Computed values

- monoclinic PdTa2S6 [C2/m]: PBE+D3(BJ) formation energy -0.95 eV/atom
- tetragonal Li3Cl2F [I4/mmm]: SevenNet-0+D3(BJ) (machine-learned potential) formation energy -2.26 eV/atom
- tetragonal NbScSr2O6 [P4/mmm]: r²SCAN formation energy -3.39 eV/atom
- orthorhombic PbGe7 [Pmm2]: DFT-LDA formation energy 0.11 eV/atom
- monoclinic CdNiPt2 [C2/m]: GGA-PBE (remark: doubtful: it includes the strain energy of another functional's geometry) formation energy -0.08 eV/atom
- tetragonal InScO3 [I4/mcm]: DFT-LDA formation energy -2.42 eV/atom
- trigonal Nb3CP2 [P-3m1]: MACE-MPA-0 (machine-learned potential) formation energy -0.61 eV/atom
- monoclinic BeSnS2 [Cm]: r²SCAN+rVV10 (remark: doubtful: it includes the strain energy of another functional's geometry) formation energy -0.66 eV/atom
- tetragonal TaBiPb2O6 [P4/mmm]: GGA-PBE formation energy -1.47 eV/atom
- orthorhombic BiPb11 [Pmm2]: PET-MAD-S 1.6 (machine-learned potential) formation energy 0.03 eV/atom
- trigonal Sn2PdAu [P-3m1]: WC formation energy -0.33 eV/atom
- TiNb5N6 [R32]: DFT-LDA formation energy -1.66 eV/atom
- cubic platinum monogermanide [P2_13]: PET-OMat-S (machine-learned potential) formation energy -0.29 eV/atom [expt.: PtGe (Pnma): formation enthalpy -91 kJ/mol (by direct synthesis calorimetry)]
- NbSSe [P63mc]: DFT-LDA formation energy -1.07 eV/atom
- hexagonal ordered Pd2Si0.25Ge0.75 [P-6m2]: SevenNet-l3i5 (machine-learned potential) formation energy -0.49 eV/atom
- Sb2AlAs3 [I-4m2]: DFT-LDA formation energy 0.12 eV/atom
- RuIr [P-6m2]: optB88-vdW (remark: doubtful: it includes the strain energy of another functional's geometry) formation energy -0.02 eV/atom
- trigonal Sn2NiLi [P-3m1]: GGA-PBEsol formation energy -0.21 eV/atom
- orthorhombic Co2ReMoP2 [Pmn2_1]: DFT-LDA (remark: doubtful: it includes the strain energy of another functional's geometry) formation energy -0.61 eV/atom
- Cu4InBi [F-43m]: PET-OMat-S (machine-learned potential) formation energy 0.09 eV/atom
- ZnSnS2 [P4mm]: DFT-LDA formation energy -0.36 eV/atom
- Zr2CN [Imma]: GGA-PBEsol formation energy -1.50 eV/atom
- orthorhombic indium monosulfide [Pnma]: GGA-PBEsol formation energy -0.45 eV/atom [expt.: InS (Pnnm): formation enthalpy -140 kJ/mol (298 K, thermochemical tables)]
- trigonal SnSi11 [P3m1]: r²SCAN formation energy 0.08 eV/atom